compound & symmetry & system & functional & volume [Å³/atom] & lab value \\
\hline
FeAu & P4/nmm & - & PET-OMat-S (machine-learned potential) & 15.1 & - \\
Y4Se3STe2 & C2, #5 & - & vdW-DF3-opt1 & 30.4 & - \\
Hf2PbGeO8 & Cmmm, #65 & - & LDA & 11.9 & - \\
TiAuIn & F-43m, #216 & - & r2SCAN & 20.8 & - \\
NbAu5 & Cmmm & -0.8% uniaxial strain along [001] & r2SCAN+D3(BJ) & 17.3 & - \\
chalcopyrite GaSb0.5As0.5 & - & - & HSE06 & 25.8 & - \\
MgCrF6 & R-3, #148 & - & HSE06 & 12.9 & volume = 12.29 Å³/atom (diffraction) \\
ZrFe5 & F-43m, #216 & at a pressure of 5 GPa & HISS & 13.7 & - \\
Zn2Hg4Se5Te & P3m1, #156 & - & r2SCAN & 28.2 & - \\
K3BrCl2F6 & C2/m, #12 & - & PBEsol & 22.6 & - \\
In5Ga2P5As2 & R3m, #160 & at a pressure of 3 GPa & PBEsol & 23.6 & - \\
Zr5Co & P4/mmm, #123 & - & WC & 20.0 & - \\
In3Ga4SbAs6 & Cm, #8 & - & PET-OMat-S (machine-learned potential) & 27.1 & - \\
anatase-type ZrO2 & - & -1.2% (110) biaxial strain & PBEsol & 14.1 & unstrained ZrO2 (P21/c): volume = 11.73 Å³/atom (298 K, diffraction) \\
MgCd2ZnTe4 & R3m, #160 & - & PET-OMat-S+D3(BJ) (machine-learned potential) & 32.6 & - \\
ordered Mg0.75Zn0.25O & C2/m, #12 & - & r2SCAN & 9.4 & - \\
LiHg2TlTe2Se2 & C2, #5 & - & r2SCAN & 31.5 & - \\
ordered HgS0.75Se0.25 & Pmn21, #31 & - & HSE06 & 26.8 & - \\
Ba3HfTiSnO9 & P3m1, #156 & - & LDA+U & 13.3 & - \\
Mg3Zn3Se5Te & P3m1 & - & PBEsol & 25.2 & - \\
CsCl3 & R-3m, #166 & - & r2SCAN+D3(BJ)-ATM & 31.5 & - \\
ordered GaP0.25As0.75 & P-43m, #215 & - & HSE06 & 22.2 & - \\
thortveitite-type In2Ge2O7 & C2/m & - & r2SCAN & 13.0 & volume = 12.73 Å³/atom (300 K, diffraction) \\
PdRuGe & P63/mmc & - & vdW-DF3-opt1 & 14.2 & - \\